{"compound": "MgCd3SSe3", "space_group": "P3m1", "system": "-4.5% biaxial strain in the (0001) plane, other dimensions held", "method": "r2SCANh", "computed smallest direct gap [eV]": 2.175}
{"compound": "BiGaTeO₆", "space_group": "P312", "method": "MS2", "computed smallest direct gap [eV]": 2.763, "experimental value": "band gap 3.49 eV (298 K, UV-vis diffuse reflectance)"}
{"compound": "AlGaTe2", "space_group": "Cm", "method": "HSE06+D3", "computed smallest direct gap [eV]": 1.834, "reciprocal of the direction-averaged inverse hole effective mass [m₀]": 0.330}
{"compound": "auric chloride (AuCl₃)", "space_group": "P2₁/c", "system": "+3% biaxial strain in the (001) plane, other dimensions held", "method": "r2SCAN+D3(BJ)", "computed smallest direct gap [eV]": 1.548}
{"compound": "MgCu₂SiTe₄", "space_group": "I4̄2m", "method": "SCAN", "computed smallest direct gap [eV]": 1.025}
{"compound": "silver metaniobate (AgNbO₃)", "space_group": "C2/m", "method": "hybrid DFT (HSE06)", "computed smallest direct gap [eV]": 3.076, "experimental value": "AgNbO3 (Pbcm): band gap 2.8 eV (polycrystal, UV-vis absorption)"}
{"compound": "HfSi₅N₈", "space_group": "I4̄", "method": "DD-RSH-CAM", "computed smallest direct gap [eV]": 5.381}
{"compound": "Ba₂Y₂O₄IBr", "space_group": "P4mm", "method": "DFT (PBEsol)", "computed smallest direct gap [eV]": 2.574}
{"compound": "CrNiF₆ (chromium nickel fluoride)", "space_group": "R3̄", "method": "DFT (r2SCAN)", "computed smallest direct gap [eV]": 0.506}
{"compound": "MgHg5Te6", "space_group": "P3m1", "system": "+1.5% uniaxial strain along [11-20]", "method": "M06-SX", "computed smallest direct gap [eV]": 0.364}
{"compound": "Ti3Pt2NiGe3", "space_group": "P3m1", "method": "DFT-LDA", "computed smallest direct gap [eV]": 1.234}
{"compound": "Cd₅PbS₅Te", "space_group": "P3m1", "method": "M08-HX", "computed smallest direct gap [eV]": 3.104}
{"compound": "Ba₂SeH₂", "space_group": "I4/mmm", "system": "-1.6% uniaxial strain along [100]", "method": "WC", "computed smallest direct gap [eV]": 1.869}
{"compound": "NaP3O4Br2", "space_group": "Amm2", "method": "DD-RSH-CAM+SOC", "computed smallest direct gap [eV]": 2.385}
{"compound": "NaCa₂GaO₄ (sodium calcium gallium oxide)", "space_group": "I4̄2m", "method": "HSE12", "computed smallest direct gap [eV]": 5.326}
{"compound": "ZnGa₂SnO₆ (zinc gallium tin oxide)", "space_group": "R3", "method": "DFT-LDA", "computed smallest direct gap [eV]": 1.925}
{"compound": "Sn2SeTe", "space_group": "Pmn21", "system": "+0.8% uniaxial strain along [100]", "method": "GW (G₀W₀@HSE06)", "computed smallest direct gap [eV]": 1.144}
{"compound": "Rb₂AgAsF₆", "space_group": "Fm3̄m", "system": "on the lattice of Rb2AgRuF6", "method": "hybrid DFT (HSE06)", "computed smallest direct gap [eV]": 4.691}
{"compound": "Sc₂InSbO₆", "space_group": "R3", "method": "WC", "computed smallest direct gap [eV]": 1.983}
{"compound": "scandium sesquioxide (Sc₂O₃)", "space_group": "Pbca", "system": "+3.6% biaxial strain in the (100) plane", "method": "evGW0@r2SCAN", "computed smallest direct gap [eV]": 6.516, "experimental value": "unstrained Sc2O3 (cubic, Ia-3): band gap 6.0 eV"}
{"compound": "Ba₅Hf₄Se₁₃ (barium hafnium selenide)", "space_group": "I4/mmm", "method": "hybrid DFT (HSE06)", "computed smallest direct gap [eV]": 1.268}
{"compound": "C₂Br₃N", "space_group": "P2₁/c", "system": "at 1.5 GPa", "method": "GAM", "computed smallest direct gap [eV]": 3.072}
{"compound": "Zn₂CdHg₄STe₆", "space_group": "Cm", "method": "DFT (r2SCAN)", "computed smallest direct gap [eV]": 0.175}
{"compound": "C₂H₆Se₆", "space_group": "P2₁/c", "method": "rVV10", "computed smallest direct gap [eV]": 0.394}